{"compound": "SrCaN2H", "space_group": "P-1", "method": "PBEsol", "bulk modulus [GPa]": 44}
{"compound": "AlAsBiGa", "space_group": "No. 26", "method": "PBEsol", "bulk modulus [GPa]": 53}
{"compound": "Ga2InSb2 (gallium indium antimonide)", "space_group": "No. 164", "method": "PET-OMat-S (machine-learned potential)", "bulk modulus [GPa]": 32}
{"compound": "MoP (molybdenum phosphide)", "space_group": "No. 187", "method": "r2SCAN", "bulk modulus [GPa]": 230, "observed": "bulk modulus 213 GPa (WC-type hexagonal, powder, 300 K, high-pressure synchrotron XRD)"}